When orthorhombic SnSiO₄ (space group Pmn2₁, #31) (+2.4% biaxial strain in the (001) plane) is calculated with rigid-ion Morse (force field), the volume is 10.4 Å³ per atom. We ran SevenNet-l3i5 (machine-learned potential) on trigonal PbSn₄Ge₃ (space group P3m1, #156) and found that its volume is 31.8 Å³ per atom. When tetragonal ZnMnMg₂O₄ (space group P4mm, #99) is calculated with DFT-PBEsol (remark: not the ground state), the volume is 9.8 Å³ per atom. We ran DFT-PBE on rock-salt AgCl (space group Fm-3m) and found that its volume is 22.3 Å³ per atom. In the lab, it shows a volume of 21.33 Å³/atom (diffraction). We ran DFT-PBEsol on rhombohedral Sc₆YN₇ (space group R3̄m, #166) (-0.5% biaxial strain in the (0001) plane) and found that its volume is 11.5 Å³ per atom. When monoclinic Zr₂LiS₄ (space group C2/m, #12) (-1.2% biaxial strain in the (100) plane) is calculated with DFT-PBE, the volume is 20.4 Å³ per atom. We ran MACE-MPA-0 (machine-learned potential) on rhombohedral ZnMgGe₂O₆ (space group R3, #146) (+2% biaxial strain in the (0001) plane) and found that its volume is 10.5 Å³ per atom. We ran DFT-PBE on Zn3Au3Si2 (space group Pmmm) (at 8 GPa) and found that its volume is 15.2 Å³ per atom. We ran DFT (LDA) on monoclinic PtCoHf₂Si₄ (space group Pm, #6) (+3% biaxial strain in the (001) plane) and found that its volume is 15.5 Å³ per atom. We ran DFT-PBE on cubic Cu₁₂NiLa (space group Fm3̄c, #226) and found that its volume is 13.9 Å³ per atom. We ran PET-OMat-S (machine-learned potential) on CoNiGe2 (space group Pmc21) and found that its volume is 13.4 Å³ per atom. When PbFCl-type BaFI is calculated with DFT-PBEsol, the volume is 27.7 Å³ per atom. Measurements on it find a volume of 28.74 Å³/atom (diffraction). We ran GFN1-xTB (tight binding) on monoclinic Ti₅C₂N₃ (space group C2/m, #12) (+1% biaxial strain in the (001) plane) and found that its volume is 9.6 Å³ per atom. When Na3Cr3GeO8 (space group P2/m) (+1% uniaxial strain along [010]) is calculated with DFT-PBEsol, the volume is 10.7 Å³ per atom. We ran DFT-PBEsol on 4H-ZnSe (space group P63mc) and found that its volume is 22.4 Å³ per atom. As measured, ZnSe (F-43m) has a volume of 22.76 Å³/atom (diffraction). When monoclinic ZnMgSi₂N₄ (space group P2₁, #4) (-0.8% uniaxial strain along [100]) is calculated with PET-OMAD-S+D3(BJ) (machine-learned potential), the volume is 10.2 Å³ per atom. We ran PET-MAD-S 1.6 (machine-learned potential) on orthorhombic Al₄P₃As (space group Pmm2, #25) and found that its volume is 21.1 Å³ per atom. When trigonal ZnCd₂Br₆ (space group P3̄m1, #164) is calculated with PET-OMAD-S+D3(BJ) (machine-learned potential), the volume is 25.6 Å³ per atom. When orthorhombic NiCo₄Si₁₀ (space group Immm, #71) (at 2 GPa) is calculated with DFT-PBEsol, the volume is 12.4 Å³ per atom. We ran PBE+U on tetragonal CuO (space group P4₂/mmc, #131) and found that its volume is 10.9 Å³ per atom. Experiment gives CuO (C2/c) a volume of 10.11 Å³/atom (diffraction). When monoclinic LaAsSe₃ (space group P2₁/m, #11) is calculated with PET-MAD-S 1.6 (machine-learned potential), the volume is 25.8 Å³ per atom. When orthorhombic SnCuAg₂ (space group Pmm2, #25) is calculated with DFT-r2SCAN, the volume is 17.3 Å³ per atom. When alpha-Ge₃N₄ (-1% biaxial strain in the (10-10) plane) is calculated with DFT-PBEsol, the volume is 12.3 Å³ per atom. We ran PET-OMat-S (machine-learned potential) on monoclinic In₃Pd₂ (space group C2/m, #12) (at 0.5 GPa) and found that its volume is 20.3 Å³ per atom.